Computed values

compound, space group, functional, remark, result, experimental value
MnTlAs, P4/nmm, DFT (r2SCAN), -, maximum local magnetic moment 3.89 μB; μ_0M_s 0.00 T; magnitude of the spin polarization at the Fermi level 0.00 %; ferromagnetic stabilization energy relative to the lowest competing magnetic order -362 meV per magnetic atom, -
NaBaTaReO₆, P4/nmm, hybrid DFT (HSE06), -, maximum local magnetic moment 1.32 μB; μ_0M_s 0.00 T; ferromagnetic stabilization energy relative to the lowest competing magnetic order -133 meV per magnetic atom, -
MnFeF₆, P-1, r2SCAN+U, -, maximum local magnetic moment 4.03 μB; μ_0M_s 0.12 T; ferromagnetic stabilization energy relative to the lowest competing magnetic order -53 meV per magnetic atom, -
MgMn₆O₁₂, Cc, r2SCAN+U, -, maximum local magnetic moment 3.24 μB; μ_0M_s 0.00 T; ferromagnetic stabilization energy relative to the lowest competing magnetic order -18 meV per magnetic atom, -
Rb₇Mn₂I₁₁, C2, r2SCAN+U+rVV10, the magnetic order is undecided, maximum local magnetic moment 4.65 μB; μ_0M_s 0.00 T; ferromagnetic stabilization energy relative to the lowest competing magnetic order 0.0 meV per magnetic atom, -
Sr₉Ni₃O₁₄, Pmmm, DFT (r2SCAN), the magnetic order is undecided, maximum local magnetic moment 0.76 μB; μ_0M_s 0.07 T; magnitude of the spin polarization at the Fermi level 15 %; ferromagnetic stabilization energy relative to the lowest competing magnetic order 0.0 meV per magnetic atom, -
CoRhIr₂, P4/mmm, DFT (r2SCAN), -, maximum local magnetic moment 1.92 μB; μ_0M_s 0.46 T; magnitude of the spin polarization at the Fermi level 17 %; ferromagnetic stabilization energy relative to the lowest competing magnetic order 30.5 meV per magnetic atom, -
iron(II) oxide, Pnma, r2SCAN+U, -, maximum local magnetic moment 3.31 μB; μ_0M_s 0.00 T; ferromagnetic stabilization energy relative to the lowest competing magnetic order -73.8 meV per magnetic atom, "FeO (Fm-3m): ordered moment 4.03 μB (for Fe, for the composition Fe₀.₉₉O, at 8 K, by neutron diffraction, on a powder)"
IrWSe₅, P2₁, r2SCAN+rVV10, the magnetic order is undecided, maximum local magnetic moment 0.25 μB; μ_0M_s 0.01 T; magnitude of the spin polarization at the Fermi level 47 %; ferromagnetic stabilization energy relative to the lowest competing magnetic order 0.0 meV per magnetic atom, -
HfMo₃O₆, P2/m, DFT (r2SCAN), the magnetic order is undecided, maximum local magnetic moment 0.27 μB; magnitude of the spin polarization at the Fermi level 47 %, -
Mn₂Sn₂O₅, P-1, r2SCAN+U+rVV10, -, maximum local magnetic moment 4.19 μB; μ_0M_s 0.00 T; ferromagnetic stabilization energy relative to the lowest competing magnetic order -36 meV per magnetic atom, -
SrMnO₂(SO₄), P-1, r2SCAN+U, the magnetic order is undecided, maximum local magnetic moment 2.75 μB; μ_0M_s 0.29 T; magnitude of the spin polarization at the Fermi level 98 %; ferromagnetic stabilization energy relative to the lowest competing magnetic order 0.0 meV per magnetic atom, -
Sc₉B, P-6m2, DFT (r2SCAN), the magnetic order is undecided, maximum local magnetic moment 0.46 μB; μ_0M_s 0.29 T; magnitude of the spin polarization at the Fermi level 15 %; ferromagnetic stabilization energy relative to the lowest competing magnetic order 0.0 meV per magnetic atom, -
Zn₂Fe₂Tc₂O₉, P-3c1, DFT (r2SCAN), -, maximum local magnetic moment 3.74 μB; μ_0M_s 0.00 T; ferromagnetic stabilization energy relative to the lowest competing magnetic order -324.2 meV per magnetic atom, -
CuFeRh₄O₈, F-43m, hybrid DFT (HSE06), -, maximum local magnetic moment 3.85 μB; μ_0M_s 0.38 T; ferromagnetic stabilization energy relative to the lowest competing magnetic order 2 meV per magnetic atom, -
AgCrVO₄, Pma2, r2SCAN+U, the magnetic order is undecided, maximum local magnetic moment 2.36 μB; μ_0M_s 0.12 T; magnitude of the spin polarization at the Fermi level 6 %; ferromagnetic stabilization energy relative to the lowest competing magnetic order -3 meV per magnetic atom, -
NbCrCo₂, P3m1, DFT (r2SCAN), -, maximum local magnetic moment 3.03 μB; μ_0M_s 0.50 T; magnitude of the spin polarization at the Fermi level 41 %, -
AgCrVSe₄, P4₁22, r2SCAN+rVV10, -, maximum local magnetic moment 2.91 μB; μ_0M_s 0.32 T; magnitude of the spin polarization at the Fermi level 65 %; ferromagnetic stabilization energy relative to the lowest competing magnetic order 37 meV per magnetic atom, -
K₂Mn₇Fe₄O₂₀(OH)₂, Cm, r2SCAN+U, -, maximum local magnetic moment 3.95 μB; μ_0M_s 0.34 T; ferromagnetic stabilization energy relative to the lowest competing magnetic order -85 meV per magnetic atom, -
CuFeGa₄O₈, P-1, r2SCAN+U, -, maximum local magnetic moment 3.94 μB; μ_0M_s 0.00 T; ferromagnetic stabilization energy relative to the lowest competing magnetic order -148 meV per magnetic atom, -
Ag₄WTe₄, P-3m1, r2SCAN+rVV10, -, maximum local magnetic moment 1.92 μB; μ_0M_s 0.00 T; magnitude of the spin polarization at the Fermi level 0.00 %; ferromagnetic stabilization energy relative to the lowest competing magnetic order -7 meV per magnetic atom, -
Cu₅FeO₄, P-1, hybrid DFT (HSE06), -, maximum local magnetic moment 3.67 μB; μ_0M_s 0.00 T; ferromagnetic stabilization energy relative to the lowest competing magnetic order -281 meV per magnetic atom, -
Y₄MgFe, F-43m, DFT (r2SCAN), -, maximum local magnetic moment 2.52 μB; μ_0M_s 0.00 T; magnitude of the spin polarization at the Fermi level 0.00 %; ferromagnetic stabilization energy relative to the lowest competing magnetic order -19 meV per magnetic atom, -
MnVSe₃F, Cm, r2SCAN+rVV10, -, maximum local magnetic moment 3.44 μB; μ_0M_s 0.51 T; magnitude of the spin polarization at the Fermi level 99 %; ferromagnetic stabilization energy relative to the lowest competing magnetic order 10 meV per magnetic atom, -
LiMgTi₃VN₆, C2, DFT (r2SCAN), -, maximum local magnetic moment 1.05 μB; μ_0M_s 0.00 T; magnitude of the spin polarization at the Fermi level 0.00 %; ferromagnetic stabilization energy relative to the lowest competing magnetic order -36 meV per magnetic atom, -
U₄Co₃Ni, R3, DFT (r2SCAN), the magnetic order is undecided, maximum local magnetic moment 0.58 μB; μ_0M_s 0.00 T; magnitude of the spin polarization at the Fermi level 0.00 %; ferromagnetic stabilization energy relative to the lowest competing magnetic order -3 meV per magnetic atom, -
Sc3MoN4, C2, DFT (r2SCAN), -, maximum local magnetic moment 0.94 μB; μ_0M_s 0.00 T, -
BiCuNi₂O₆, Ibca, r2SCAN+U+rVV10, -, maximum local magnetic moment 1.61 μB; μ_0M_s 0.21 T; magnitude of the spin polarization at the Fermi level 100 %; ferromagnetic stabilization energy relative to the lowest competing magnetic order -29 meV per magnetic atom, -
Fe3Ir4Ga, P42/mmc, DFT (r2SCAN), -, maximum local magnetic moment 3.39 μB; μ_0M_s 0.00 T; magnitude of the spin polarization at the Fermi level 0.00 %; ferromagnetic stabilization energy relative to the lowest competing magnetic order -91 meV per magnetic atom, -
nickel monofluoride, P4₂/mmc, r2SCAN+U, -, maximum local magnetic moment 1.11 μB; μ_0M_s 0.00 T; ferromagnetic stabilization energy relative to the lowest competing magnetic order -20 meV per magnetic atom, -
NdTiTe₃, Pnma, r2SCAN+rVV10, 4f moments left out; the magnetic order is undecided, maximum local magnetic moment 0.89 μB; magnitude of the spin polarization at the Fermi level 100 %; ferromagnetic stabilization energy relative to the lowest competing magnetic order 2 meV per magnetic atom, -
CuFeCrO₃, P-3, r2SCAN+U, -, maximum local magnetic moment 3.92 μB; μ_0M_s 0.16 T; magnitude of the spin polarization at the Fermi level 36 %, -